Calculated properties

Be3HgS3Se (P3m1) by MACE-MPA-0 (machine-learned potential) -> ΔHf -0.7 eV per atom
O4TiZr (Cmmm), (001) plane strained biaxially by +2%, remaining dimensions unchanged by PBE -> theoretical lowest direct bandgap 2.138 eV [measured: unstrained O4TiZr (alloy, Pbcn): band gap = 3.65 eV (diffuse reflectance at room temperature)]